How well do first-principles methods describe C8H8Br2O6 (P21/c)?

Volume. Measurements give 11.64 Å³/atom (293 K, diffraction). Calculations give 10.83 Å³/atom with r2SCAN+rVV10.